crystal & space group & case & method & remark & volume [Å³/atom] & experiment \\
\hline
SrCaSe4 & P4/nbm & - & DFT (r2SCAN) & - & 26.2 & - \\
trigonal Hf4Si2CN & P-3m1 & - & hybrid DFT (HSE06) & - & 15.1 & - \\
hexagonal Ba2AuCuBi2 & P-6m2 & external pressure of 6 GPa & optPBE-vdW & - & 28.9 & - \\
monoclinic chromium sulfur bromide & C2/m & - & r2SCAN+rVV10 & - & 21.7 & - \\
orthorhombic tellurium dioxide & Ima2 & - & hybrid DFT (HSE06) & - & 17.1 & TeO2 (P41212): volume = 14.66 Å³/atom (diffraction) \\
tetragonal CrPt6P & P4/mmm & - & DFT (r2SCAN) & - & 15.0 & - \\
Rh4Zn3Sn & I4/mmm & - & DFT (r2SCAN) & - & 14.1 & - \\
orthorhombic TiNbCo3Al3 & Pmm2 & - & DFT (r2SCAN) & doubtful & 13.9 & - \\
BaCu2O2 & I41/amd & +2% biaxial strain in the (001) plane & rigid-ion Morse (force field) & doubtful: it relaxed to a cell whose proportions differ from the given one's by over 8% & 16.5 & unstrained BaCu2O2 (I41/amd): volume = 16.48 Å³/atom (diffraction) \\
cubic dicopper oxide & Fm-3m & - & hybrid DFT (HSE06) & - & 11.2 & Cu2O (Pn-3m): volume = 12.97 Å³/atom (diffraction) \\
La4Pd3Rh & P-1 & -2% biaxial strain in the (001) plane & hybrid DFT (HSE06) & - & 24.8 & - \\
rhombohedral AGS & R-3m & - & DFT (r2SCAN) & - & 17.7 & AgGaS2 (I-42d): volume = 21.30 Å³/atom (diffraction) \\
rhombohedral NiAu & R-3m & - & TPSS & - & 14.3 & - \\
C12H8N2O4 & P-1 & at 2 GPa & HSE06+D3 & - & 8.6 & C12H8N2O4 (P-1) at ambient pressure: volume = 9.78 Å³/atom (298 K, diffraction) \\
C40 titanium disilicide & - & - & DFT-PBEsol & - & 13.8 & TiSi2 (Fddd): volume = 14.14 Å³/atom (diffraction) \\
orthorhombic Ca2HgO3 & Immm & - & MACE-MPA-0 (machine-learned potential) & - & 14.4 & - \\